Computed values

Calculations on Hf₆GaPb in Pm3̄, cubic with MACE-MPA-0 (machine-learned potential) yield a Hill-averaged shear modulus GH of 46.13 GPa, an isotropic Young's modulus in the Voigt–Reuss–Hill (VRH) scheme of 117.3 GPa, an elastic constant C11 of 162.9 GPa, an elastic constant C12 of 46.55 GPa, an elastic constant C44 of 39.48 GPa and a Poisson's ratio (Voigt–Reuss–Hill average) of 0.271.
With EAM (force field), we obtain for TaW₂Ti in Pmmm, orthorhombic an atomic volume of 16.7 Å3/atom.
Calculations on PdB₃P₃ in Amm2, orthorhombic with PET-OMAD-S (machine-learned potential) yield an atomic volume of 15.8 Å3/atom.
With rev-vdW-DF2, we obtain for rock-salt SiC in Fm-3m an atomic volume of 8.3 Å3/atom. When SiC (24-layer polytype, R3m) is measured, the volume is 10.37 Å³/atom (diffraction).
Calculations on CrFePtPd in Pmm2 (+1.12% shear strain between [001] and [010]) with vdW-DF-cx yield a density of states within about 0.4 eV of the Fermi energy of 0.940 states/eV per atom and a maximum local spin moment of 2.874 Bohr magnetons.
With PET-MAD-S 1.6+D3(BJ) (machine-learned potential), we obtain for mercuric bromide (HgBr₂) in P4₂/nmc, tetragonal (-3% equibiaxial strain in (001)) an E_strain of 3.879 meV/atom and an average of the two in-plane principal stresses (tension taken as positive) of -0.587 GPa.
Calculations on YbMn₂SbBi in P3m1, trigonal (uniaxially strained by -0.8% along [0001]) with PBEsol (remark: 4f moments left out) yield a maximum local spin moment of 3.736 Bohr magnetons, an E_strain of 0.243 meV/atom and a uniaxial stress σ (positive in tension) of -0.363 GPa. When unstrained YbMn2SbBi (alloy, P-3m1) is measured, the ordered moment is 3.5 μB (for Mn, 2 K, neutron diffraction).
With LDA, we obtain for ordered Sn₁.₅Ge₀.₅SiN₄ in Pm, monoclinic (-0.75% equibiaxial strain in (100)) (remark: doubtful) a reciprocal of the direction-averaged inverse hole effective mass of 1.581 mₑ.
Calculations on CoNiAl4 in R-3m with PET-OMat-S (machine-learned potential) (remark: without LO-TO splitting) yield an ω_max(Γ) of 310 cm⁻¹.
With optB88-vdW, we obtain for silver (Ag) in Fm3̄m, cubic an atomic volume of 18.0 Å3/atom. Experiment gives it a volume of 16.87 Å³/atom (diffraction).
Calculations on CaTi₂S₄ in C2/m, monoclinic with PBEsol yield a density of states within about 0.2 eV of the Fermi energy of 0.588 states/eV per atom and a total energy with respect to the P2/m structure of 13.83 meV/atom.
With MACE-MPA-0 (machine-learned potential), we obtain for TiTaAl₂ in C2/m, monoclinic (uniaxially strained by -1.5% along [010]) an atomic volume of 16.3 Å3/atom.
With PBEsol, we obtain for MnCuF₄ in Cmmm, orthorhombic a D_calc of 4.553 g/cc, an average nearest-neighbor distance of 1.979 Å, a lattice parameter along the a axis of 6.630 Å, a cell length b of 6.684 Å, a cell length c of 3.201 Å and a mean bond length between the Cu site and its 6 nearest neighbours of 2.081 Å.
Calculations on Ca₂P in R3̄m, rhombohedral with vdW-DF-cx yield an atomic volume of 32.8 Å3/atom.
Calculations on tetragonal perovskite strontium hafnate (-1.6% equibiaxial strain in (001)) with PBE yield an average of the two in-plane principal stresses (tension taken as positive) of -5.030 GPa.
Calculations on AlB₃Sb₄ in P6̄m2, hexagonal with LDA yield an atomic volume of 21.9 Å3/atom.